When Cd5ZnSTe5 in Pmm2 is calculated with HSE06, the atomic volume is 32.4 Å³/atom. When ordered SnS$_{0.4}$Se$_{1.6}$ in C2/m is calculated with rev-vdW-DF2, the formation enthalpy is -0.37 eV/atom. When Ca2PbCl6 in P-31c is calculated with rev-vdW-DF2, the conduction-band effective mass is 3.01 m_e. When indium monosulfide in P6$_{3}$/mmc (at a pressure of 2 GPa) is calculated with HSE06+D3, the computed minimum direct band gap is 1.805 eV and the direction-averaged hole mass m$_{h}$ (harmonic mean) is 0.355 m_e. As measured, InS (orthorhombic, Pnnm) at ambient pressure has a smallest direct gap of 2.58 eV (single crystal, 10 K, optical absorption). We ran HLE17 on wurtzite-stannite copper cadmium germanium sulfide and found that its conduction-band effective mass is 0.23 m_e. We ran HSEsol on Cu$_{3}$La$_{3}$Sb$_{4}$ in I-43d (at a pressure of 6 GPa) and found that its computed band gap is 0.45 eV. When AgAl$_{3}$InRu$_{2}$ in Amm2 (+3.6% biaxial strain parallel to (001)) is calculated with r2SCAN+SOC, the DOS within ~0.4 eV of E$_{F}$ is 0.399 states/eV per atom. We ran HSE06 on Cl$_{6}$InKTiTl in R3 and found that its magnetic moment is 0.10 Bohr magnetons per atom. When YPdGa in P-62m (-0.8% biaxial strain in the (0001) plane) is calculated with r2SCAN-L (remark: doubtful), the DOS within ~0.2 eV of E$_{F}$ is 0.675 states/eV per atom and the E$_{strained}$ − E$_{unstrained}$ is 0.667 meV per atom. When CaGaNi$_{2}$ in P6$_{3}$/mmc is calculated with PET-OMat-S (machine-learned potential), the formation enthalpy is -0.38 eV/atom. We ran EAM (force field) on Cu$_{7}$Ni$_{5}$ in P3m1 and found that its wavenumber of the lowest-lying optical phonon at the Brillouin zone centre (negative if imaginary) is 29.16 cm^-1. We ran PBEsol on BaGa$_{2}$PtZn in I-4m2 and found that its formation enthalpy is -0.51 eV/atom. When CsFeLiS$_{2}$ in Cmme (collinear up-up-down state) is calculated with TASK, the magnetic moment is 0.27 Bohr magnetons per atom. When Sb$_{4}$Se$_{7}$Si in P-3m1 (constrained to the SiBi$_{4}$Se$_{7}$ lattice) is calculated with HSE06 (remark: doubtful), the computed band gap is 0.45 eV. We ran PBEsol on Al$_{2}$LaNiRu in P4/nmm and found that its DOS within ~0.2 eV of E$_{F}$ is 0.781 states/eV per atom. When AlCo$_{2}$CuGaTi in Pmm2 (Pmm2 site ordering, fraction of unlike pairs = 50%) is calculated with revTPSS, the DOS within ~0.4 eV of E$_{F}$ is 0.584 states/eV per atom. When AlNiSn in I4mm is calculated with PBEsol, the atomic volume is 16.7 Å³/atom. When Au$_{2}$HgS$_{3}$SeSi in Cm is calculated with evGW0@r2SCAN, the strong-absorption onset (α = 10 μm⁻¹) is 2.966 eV, the R(589 nm) is 24.28 %, the 589 nm refractive index is 2.942, the k at 589 nm is 0.044, the 193 nm refractive index is 2.035 and the k at 193 nm is 1.639. We ran PBEsol on Al$_{3}$Co$_{2}$PdZr$_{3}$ in P-62m and found that its DOS within ~0.2 eV of E$_{F}$ is 0.554 states/eV per atom. When Al$_{10}$TiW in P312 is calculated with optB86b-vdW+SOC, the DOS within ~0.4 eV of E$_{F}$ is 0.495 states/eV per atom, the largest on-site spin moment is 0.323 μB and the largest single-atom μ$_{orb}$ (magnitude) is 0.009 μB. When Ag$_{4}$Ca$_{3}$In$_{2}$ in C2/m is calculated with r2SCAN, the formation enthalpy is -0.36 eV/atom. We ran r2SCAN0 on K3GaF6 in I4/m and found that its computed minimum direct band gap is 9.627 eV. When B$_{2}$FePd in Imma (spins antiparallel between neighbouring (010) planes) is calculated with PBEsol, the mass per unit volume is 8.567 g/cm³ and the average nearest-neighbour interatomic distance is 1.989 Å. When AsAuSr in P-6m2 is calculated with PBEsol, the atomic volume is 24.3 Å³/atom. When C$_{6}$H$_{4}$BBrO$_{2}$ in C2/c (under biaxial strain of -2.25% in the (001) plane, other dimensions fixed) is calculated with HSE06+D3, the computed band gap is 4.74 eV. When GeSSnTe in Pm (-1.5% [010] uniaxial strain) is calculated with rev-vdW-DF2 (remark: doubtful: the gap is so narrow that the bands may be inverted), the conduction-band effective mass is 0.27 m_e. When molybdenum triselenide in P2$_{1}$/c is calculated with SOGGA11, the DOS within ~0.4 eV of E$_{F}$ is 0.423 states/eV per atom. We ran HSE12 on Al$_{3}$Rh$_{5}$ in Cmmm (+2% biaxial strain parallel to (010)) and found that its atomic volume is 13.6 Å³/atom. We ran PET-OMAD-S (machine-learned potential) on B$_{4}$Cu$_{4}$SSe$_{6}$Te in P1 and found that its formation enthalpy is -0.13 eV/atom. When BaAu2GeS2Se2 in P21212 (on the lattice of SrAu2GeS2Se2) is calculated with r2SCAN, the direction-averaged hole mass m$_{h}$ (harmonic mean) is 0.613 m_e. When AgCd2AlS4 in I-42m is calculated with PET-MAD-S 1.6+D3(BJ) (machine-learned potential), the C$_{44}$ is 25.21 GPa, the Poisson's ratio (Hill) is 0.375, the longitudinal wave speed c$_{L}$ in a polycrystal is 4.475 km/s, the v$_{t}$ (polycrystal) is 2.001 km/s and the elastic Debye temperature θ$_{D}$ is 236.8 K. We ran rVV10 on Pt$_{3}$Se$_{4}$Te$_{4}$V in P3m1 (spin polarization neglected) and found that its atomic volume is 24.2 Å³/atom.